Calculated properties

V3PN (space group Cmcm), (010) top surface, current in that plane and perpendicular to [100], single crystal with fully diffuse surfaces / r²SCAN + a Boltzmann size-effect model (remark: not checked against measurements; its bulk resistivity comes from a calculation that missed its lab check; the mean free path is too short for Boltzmann transport to be reliable) / ρ(295 K) of a square wire, w = h = 5 nm: 65.9 μΩ·cm / ρ(295 K) of a square wire, w = h = 10 nm: 58.5 μΩ·cm / ρ(295 K) of a square wire, w = h = 20 nm: 55.0 μΩ·cm
indium gallium oxide (amorphous, 1 In per 2 Ga), O atom (bonded to 3 Ga; 1.76 Å from the defect) at interstitial H (charge -1; as a hydroxyl; nearest metals Ga at 2.5 Å, In at 2.6 Å, Ga at 2.7 Å, In at 2.7 Å and In at 3.5 Å) / DFT-r2SCAN (remark: not checked against measurements; a learned potential made the glass; metals trap two of the electrons, and in HSE06 such forms are almost never as stable as charge +1; includes a lasting rearrangement of the glass; without the cell's charged background, about 0.2 eV higher per unit of positive charge; with the core hole its sign may differ) / initial-state chemical shift of the O 1s binding energy from its mean in the defect-free film: -0.17 eV / O 1s binding energy shift without final-state effects, relative to the same atom in the absence of the defect: -0.02 eV
monoclinic HfO2, substitutional In impurity at the Hf site / DD-RSH-CAM / shortest In–O bond length, q = -1: 2.09 Å / Δr(In) from the lattice site, q = -1: 0.05 Å / shortest In–O bond length, q = -3: 2.21 Å / Δr(In) from the lattice site, q = -3: 0.13 Å
Mo (space group Im-3m), interstitial O, under 1 bar of O2, if no compound forms / PBEsol on rescaled r²SCAN geometries (remark: the same calculation in r2SCAN missed its lab check on heats of solution; beyond the dilute limit, so only a formal value) / log10 of the oxygen solubility (atoms per host atom) at 100 °C: 0.0 / log10 of the oxygen solubility (atoms per host atom) at 400 °C: -1.4
amorphous Al2O3 with a surface fluorine density of 7.2 nm⁻², surface Al atom (bonded to 3 O and F; 1.7 Å below the adsorbate-free surface's top heavy atom) beside reacted InMe3 (split into C2H6In (on F) and CH3 (on Al)), surface concentration Γ = 0.90 nm⁻² / PBEsol ΔSCF on r²SCAN+rVV10 geometries (remark: its lab check passed, but had no case like this; one small patch, and a learned potential made the glass; the surface is metastable, as it has a lower form; its calibration, in a metal, may not carry over; other products may be lower) / Al 2p3/2 core-level binding energy (CLBE, from the surface's pre-adsorption vacuum level, aligned to one measured peak): 80.32 eV
Ag2InY (space group Fm-3m) / DFT-PBEsol / unit cell dimension a: 6.880 Å; vs experiment: a = 6.914 Å (diffraction)
V_O in TiN(111)/o-Hf0.5Zr0.5O2/TiN(111) with 5.6 excess O/nm², interface 1, 4.1 Å between the site and the outermost electrode plane, in o-phase Hf0.5Zr0.5O2, nearest neighbours 2 Hf and 2 Zr, 6.3·10¹³ cm⁻² / DFT-HSE06 (remark: one site in one model; another form of the defect shifts it differently; includes a false magnetism of the electrode; only its sign was checked against measurements) / electron barrier shift (positive for an increase in effective work function): 0.22 eV
α-quartz SiO2(0001) with 9.7 geminal silanols per nm², etch step (*O)2Si(OH)2 + HCOOH(g) → (*O)Si(OCHO)(OH)2 + *OH (HCOOH breaking the Si-O back bond), 1.44 nm² cell / transition-state theory on r²SCAN+rVV10 (remark: this method missed its lab check on barriers) / log10 of the reaction rate per free site in s⁻¹ from the gas phase at 1 Torr and 25 °C: -26.3 / log10 of the reaction rate per free site in s⁻¹ from the gas phase at 1 Torr and 250 °C: -15.0 / log10 of the reaction rate per free site in s⁻¹ from the gas phase at 1 Torr and 600 °C: -8.9 / log10 of the rate constant in s⁻¹ for reaction from the adsorbed state at 25 °C: -24.3 / log10 of the rate constant in s⁻¹ for reaction from the adsorbed state at 250 °C: -9.0 / log10 of the rate constant in s⁻¹ for reaction from the adsorbed state at 600 °C: -0.8
the reaction BBB* → B2* + B* on Si-terminated tetragonal MoSi2(112) / harmonic transition-state theory on r²SCAN+rVV10//rev-vdW-DF2 (remark: the same calculation in rev-vdW-DF2 missed its lab check on barriers; the surface itself rearranges; an adsorbed atom has sunk below the surface; the saddle has no imaginary mode on a rigid slab; the barrier may be too low, as DFT didn't follow the whole path) / log10 of the backward rate constant in site⁻¹ s⁻¹ at 300 °C and unit coverages: 5.9
gaseous Nb(NtBu)H⁻, anion of: (tert-butylimido)hydridoniobium / ωB97M-V//ωB97X-D3(BJ) (remark: a ground state's spin is unsure) / multiplicity of the most stable spin state: 4
ion-pair production in the gas phase (e + CF2CFCF2 → CF2⁺ + C2F3⁻ + e), parent molecule: pentafluoroallyl radical / B2GP-PLYP-D3(BJ)//ωB97X-D3(BJ) (remark: not checked against measurements) / thermodynamic threshold (T = 0 K): 12.22 eV
Al(CH3)3F(a) → Al(CH3)2F(a) + CH3(a) at the Al-terminated Al3Ti(110) surface / harmonic transition-state theory on RPBE//rev-vdW-DF2 / base-10 logarithm of the forward reaction rate constant in s⁻¹ at 200 °C: 9.0 / base-10 logarithm of the forward reaction rate constant in s⁻¹ at 300 °C: 9.6 / base-10 logarithm of the forward reaction rate constant in s⁻¹ at 400 °C: 10.1 / log10 of the backward rate constant in site⁻¹ s⁻¹ at 300 °C and unit coverages: 7.5
Al2O3 layer on the (110) surface of In0.5Ga0.5As, mean line of the regular In atoms inside the In0.5Ga0.5As in a stack / PBEsol ΔSCF on HSE06 geometries (remark: one small model of the interface; the alloy is an ordered stand-in) / offset of the In0.5Ga0.5As-VBM-referenced In 3d binding energy from the vacuum-referenced value for InCl3 vapor: -9.02 eV
pristine (001) facet of C54-type TiSi2, Cl atom (in Cl2Si2; bonded to Si; one of 2 alike) of reacted Si2Cl6 (split into Cl2Si2 (on Si and Ti), 3 × Cl (on Ti) and Cl (on Si and Ti)), surface concentration Γ = 0.64 nm⁻² / PBEsol ΔSCF on r²SCAN+rVV10 geometries (remark: not checked against measurements; the thin slab distorts; the surface is metastable, as it has a lower form; other products may be lower) / chemical shift of the chlorine 2p3/2 binding energy relative to chlorine bonded to silicon in Si2Cl6 vapour, corrected by adding the work function of the adsorbate-free surface: -3.75 eV
hydrogenated amorphous silicon carbide (SiC:H) with 42% H (modelled as Si40C44H60), reaction Si-Si + HCl → Si-Cl + H-Si of one molecule with one Si-Si bond, at one 2.4 Å bond picked for a low transition state, with the attacked Si bonded to 3 C and 1 Si, and the leaving Si to 3 C and 1 Si at angles of 96°, 101° and 118° to the bond / r²SCAN on r²SCAN+rVV10 geometries (remark: the same calculation in r2SCAN+rVV10 missed its lab check on reaction energies; the glass is a bond-switching model; other bonds change too) / energy of reaction from the separated gas molecule and glass, negative when energetically favored: -0.07 eV
zinc-blende BN, interstitial Cu, charge state -1 / DFT-PBEsol (remark: from a small supercell, whose images affect the defect strongly) / d(Cu–N) for the 4th nearest N atom: 1.95 Å / k_stretch(Cu–N) for the 4th nearest N: 6.6 eV/Å²
gas-phase ion-pair dissociation e⁻ + ZnCl(OH) → Zn(OH)⁺ + Cl⁻ + e⁻ / ωB97M-V//ωB97X-D3(BJ) (remark: not checked against measurements) / thermodynamic threshold (T = 0 K): 9.56 eV
Mo3Si (space group Pm-3n), (210) surface, outer planes as cut: Mo4Si/Mo/Si/Mo at depths of 0.0/0.5/1.1/1.6 Å / optB88-vdW//rev-vdW-DF2 (remark: not checked against measurements) / γ_surf (at mid-range chemical potentials): 2.98 J m-2
Hf–Ta pair (neutral atoms, isolated), lowest electronic state found, head-on collision, vs. center-of-mass energy / scalar-relativistic PBE0 (remark: not checked against measurements) / closest-approach distance at 300 eV: 0.969 Å / closest-approach distance at 1000 eV: 0.749 Å / closest-approach distance at 3000 eV: 0.572 Å
BuSH adsorbed on bare θ-TaN(0001), ending in Ta, not dissociated, surface concentration 1.12E14 cm-2 / r²SCAN+rVV10 (remark: this method missed its lab check; the surface is metastable, as it has a lower form; at best metastable, as a reacted form is lower in r2SCAN+rVV10) / adsorption energy, defined as E(adsorbate/surface) − E(surface) − E(free adsorbate): -2.59 eV
substitutional F at the Ta site 0.8 Å below the Si-terminated TaSi2(10-12) surface, F does not stay on-site when relaxed / rev-vdW-DF2 (remark: this method missed its lab check on pure metals; metastable, as the impurity lies lower away from the site) / energy to replace one tantalum atom with fluorine, referred to gaseous HF less half a molecule of H2 and to solid tantalum: 1.50 eV / segregation energy relative to the equivalent site 4.2 Å below the surface (negative if this site is favored): -2.69 eV
the gas-phase ion-pair formation e⁻ + Al(nPr)Cl2 → Al(nPr)Cl⁺ + Cl⁻ + e⁻ / r²SCAN-D4//ωB97X-D3(BJ) (remark: not checked against measurements) / thermodynamic threshold (T = 0 K): 8.07 eV
appearance of H⁺ from gaseous GaH3 under electron impact (co-products: GaH2 + 2 e⁻) / B2GP-PLYP-D3(BJ)//ωB97X-D3(BJ) (remark: not checked against measurements) / thermodynamic threshold (T = 0 K): 16.93 eV
N–Xe pair (neutral atoms, isolated), best candidate found for the electronic ground state / scalar-relativistic r²SCAN / E_HOMO at R = 0.2 Å: -2.44 eV / E_HOMO at R = 0.25 Å: -2.56 eV / E_HOMO at R = 0.3 Å: -2.87 eV / E_HOMO at R = 0.35 Å: -3.47 eV / E_HOMO at R = 0.4 Å: -3.74 eV / E_HOMO at R = 0.45 Å: -3.40 eV
Si-I, interstitial Tc, charge 0, spin 1/2, about D2d symmetry, nucleus: Si with 4 Si at 2.36 Å, 6.08 Å from the atom with the most spin, mean of 8 alike / PBEsol on HSE06 geometries (remark: not a gapped ground state in this method; sensitive to the k-mesh) / N↑ − N↓ in the atom's Voronoi cell: 0.004 electrons
Pt(111) at a terrace loading of 3.7 F/nm², etch step *PtF3 + *F → PtF4(g) (the Pt is an adatom, and takes F from the terrace), lateral cell area of 1.07 nm² / RPBE//r²SCAN+rVV10 (remark: not checked against measurements; its electronic state is in doubt; the open-shell product is less sure) / net reaction energy after product desorption: 0.58 eV / energy of the desorbed gaseous product relative to its adsorbed state: 0.58 eV / desorption energy of the gaseous product relative to its most stable adsorbed state found: 0.78 eV
a shorted capacitor of tetragonal (P4mm) KNbO3 (001) between VN(001) electrodes, 17 cation planes thick, ending in KO, rock-salt VN strained to fit the film, abrupt single-domain model, polarity named as it started, planes counted from the interface that the polarization points away from / r²SCAN+rVV10 (remark: not checked against measurements; the film lost most of its polarization as it relaxed) / PDOS of cation plane 13 at the Fermi level: 0.0091 per eV per cation / PDOS of cation plane 14 at the Fermi level: 0.63 per eV per cation / PDOS of cation plane 15 at the Fermi level: 0.0049 per eV per cation / PDOS of cation plane 16 at the Fermi level: 0.31 per eV per cation / PDOS of cation plane 17 at the Fermi level: 0.026 per eV per cation
the reactant complex of the gas-phase protolysis TaI5 + HCOOH → Ta(HCOO)I4 + HI, singlet / r²SCAN-D4//ωB97X-D3(BJ) (remark: not checked against measurements) / enthalpy relative to the separated reactants at 298 K: -70.1 kJ/mol
zirconium-doped wurtzite Al0.75Sc0.25N (6.25% of the cation sites) with 2.08% compensating cation vacancies, (0001) growth plane, 0% biaxial strain, disorder represented by a single quasi-random Al32Sc12Zr3N48 supercell / r²SCAN+rVV10 / mean in-plane Born effective charge of N (plane normal to c): -2.76 e / mean Z*∥(N), parallel to c: -2.97 e
rock-salt Al0.75Sc0.25N co-doped with 2.08 at.% Ca and 2.08 at.% Hf (cation basis), stress-free, Al34Sc12HfCaN48 SQS supercell, one configuration / r²SCAN+rVV10 / Hf effective coordination number: 5.9 / average bond length of Hf: 2.134 Å / N effective coordination number: 5.8 / average bond length of N: 2.089 Å
the second transition state in the aqueous cleavage of the Si-C bond of Si(CH2SiH3)F2-CH2SiH3 (a cluster model of SiC or SiCO) by acid hydrolysis with H3O⁺, 3 further explicit waters, etchant at 1 mol/L, direct path with no adduct; at this point: Si-O forms, Si-C breaks and H transfer / ωB97M-V/SMD//B3LYP-D4 / Wiberg bond index of the Si–C bond to the leaving group: 0.57 / IAO atomic charge at the Si centre: 1.92 e / leaving C atom charge (IAO): -1.04 e / Wiberg bond index of the forming Si–O bond: 0.04
H2SO4-facilitated splitting of the Si–N linkage of Si(NH2)3-NH2 (a molecular model of silicon nitride) by water in aqueous media, 3 additional explicit water molecules, 1 M preassociated etchant, associative pathway / ωB97M-V/SMD//B3LYP-D4 (remark: this method missed its lab check) / relative Gibbs energy of the pre-reactive complex (25 °C, separated reactants as zero): -42.2 kJ/mol / ΔG‡(TS1) vs. separated reactants (Si–O formation, 25 °C): -36.2 kJ/mol / Gibbs energy change from the separated reactants to the first intermediate (adduct) at 25 °C: -71.2 kJ/mol / relative Gibbs energy of the adduct INT2 (25 °C, separated reactants as zero): -100.1 kJ/mol / ΔG‡ of TS3 (step with 2 H transfers) with respect to the separated reactants at 25 °C: -90.1 kJ/mol / G(INT3, adduct) − G(separated reactants) at 25 °C: -121.5 kJ/mol